Simulation summary

| compound | symmetry | theory | remark | result | experiment |
|---|---|---|---|---|---|
| cubic Na7AgTe4 | P-43m | r2SCAN+rVV10 | - | ΔHf -0.95 eV per atom | - |
| tetragonal LiGdHg16Be2Se20 (102) surface | P-4 | r2SCAN+rVV10 | perhaps lowered by a distortion | surface energy σ 0.37 J/m^2 | - |
| ClO3F | R3m | r2SCAN+rVV10 | - | D_calc 2.16 g/cm³; energy relative to the most stable decomposition products 81 meV/atom; cohesive energy (E_coh) 2.34 eV per atom | ClO3F (tetragonal): density = 2.19 g/cm³ (powder, low-temperature solid) |
| tetragonal Li3VO4 | I-42m | GW (G0W0@r2SCAN) | - | calculated VBM–CBM gap 6.92 eV | Li3VO4 (Pmn21): optical gap = 3.87 eV (single crystal, UV-visible transmission edge) |
| triclinic Ca15Sc(BO3)(SeO3)15 | P1 | r2SCANh | - | calculated VBM–CBM gap 5.04 eV | - |
| rhombohedral Ca3Ag2Al7 (10-14) surface | R-3m | r2SCAN | - | surface energy σ 1.05 J/m^2 | - |
| Ni6Au3Ga2 | P-1 | r2SCAN | - | mean atomic volume 13.1 Å³/atom | - |
| Ac2SbTe | P4/mmm | r2SCAN+rVV10 | - | γ (most stable face and termination) 0.54 J/m^2; work function ϕ of the energetically favoured termination of the easiest-to-form crystal face 2.46 eV | - |
| hexagonal B4AsP3 (11-20) surface | P63mc | r2SCAN+rVV10 | - | surface energy σ 1.78 J/m^2 | - |
| VO2 | P42nm | r2SCAN | - | D_calc 4.71 g/cm³; energy relative to the most stable decomposition products 9 meV/atom; cohesive energy (E_coh) 6.08 eV per atom; DOS(EF) 0.31 per eV per atom | VO2 (P21/c): density = 4.65 g/cm³ (specific gravity), cohesive energy = 5.96 eV per atom (heats of formation) |
| tetragonal K2Ir8BeAl5Ge2 | I4/mmm | r2SCAN | - | ΔHf -0.72 eV per atom | - |
| rhombohedral CrSi2N4 | R3m | r2SCAN | - | largest atom-resolved magnetic moment 1.06 Bohr magnetons; magnetisation μ0M 0.00 T; magnetic energy difference ΔE = E_other − EFM (lowest-energy other order) -63 meV per magnetic atom | - |